Computed values

orthorhombic CsLu7Se11 (space group Cmce, #64) by HSEsol => a-axis lattice constant 15.863 Å, unit-cell parameter b 13.793 Å, lattice constant c 19.421 Å [experiment: a = 15.849, b = 13.858, c = 19.509 Å (293 K, diffraction, on the paper's own axes)]